First-principles data

Calculations on an As_{Si} center (site 2 of 2) in R8 Si (dopant: As, 12.5%) with PBEsol yield an a-axis lattice constant of 9.498 Å, a c lattice constant of 5.610 Å, an average bond length at the dopant site (4 nearest neighbors) of 2.456 Å and a volumetric strain based on volume per atom of 2.515 %. With r2SCAN, we obtain for an Al_{Si} center in ordered Ge0.875Si0.125 (space group P3m1) (1 out of 4) an a-axis lattice constant of 3.984 Å, a c lattice constant of 13.12 Å, an average bond length at the dopant site (4 nearest neighbors) of 2.449 Å and a volumetric strain based on volume per atom of 0.669 %. With PBEsol, we obtain for Pd2Ni2AuIn5 (space group Pm) an a-axis lattice constant of 5.381 Å, a unit-cell parameter b of 4.392 Å, a c lattice constant of 7.705 Å and an angle β between the conventional lattice vectors a and c of 90.13 °. Calculations on GaAlN2 (space group P4/mmm) with PBEsol yield an a-axis lattice constant of 2.926 Å, a c lattice constant of 4.142 Å, a crystal density of 5.840 g/cm³, a mean nearest-neighbor separation of 2.069 Å and a minimum atomic pair distance r_min of 2.069 Å. Calculations on Cd2Ta2O7 (space group Fd-3m) with PBE yield an a-axis lattice constant of 10.52 Å. When it is measured, a = 10.376 Å (cubic, romeite type). With LDA, we obtain for ordered Ge1.5Si1.5N4 (space group Pm) an a-axis lattice constant of 7.785 Å, a unit-cell parameter b of 2.983 Å and a c lattice constant of 7.817 Å. With PBE, we obtain for Ru3HgC (space group R-3m) an a-axis lattice constant of 5.805 Å, a c lattice constant of 7.106 Å, a crystal density of 12.39 g/cm³, a mean nearest-neighbor separation of 2.222 Å and an average distance from C to its 6 nearest neighbors of 2.052 Å. Calculations on ordered Ga0.2Al0.8P (space group R3m) with PBE yield an a-axis lattice constant of 3.894 Å, a c lattice constant of 47.67 Å, a crystal density of 2.647 g/cm³, a mean nearest-neighbor separation of 2.383 Å and a minimum atomic pair distance r_min of 2.380 Å. With r2SCAN, we obtain for Ga2AlAs2Sb (space group P3m1) an a-axis lattice constant of 4.121 Å and a c lattice constant of 10.12 Å. Calculations on NiAsSe (space group P213) with PBE yield an a-axis lattice constant of 5.880 Å. When it is measured, a = 5.847 Å (diffraction). With r2SCAN, we obtain for a P_{O} center in Hf6O (space group P-31c) (1 out of 6) an a-axis lattice constant of 5.572 Å, a c lattice constant of 10.33 Å, an average bond length at the dopant site (6 nearest neighbors) of 2.461 Å and a volumetric strain based on volume per atom of 2.155 %. With PBEsol, we obtain for anosovite-type Ta3N5 an a-axis lattice constant of 3.883 Å, a unit-cell parameter b of 10.22 Å, a c lattice constant of 10.25 Å, a crystal density of 10.01 g/cm³, a mean nearest-neighbor separation of 1.996 Å and a minimum atomic pair distance r_min of 1.950 Å. In experiments on Ta3N5 (Cmcm), a = 3.886, b = 10.212, c = 10.262 Å (diffraction, on the paper's own axes) and the density is 9.85 g/cm³.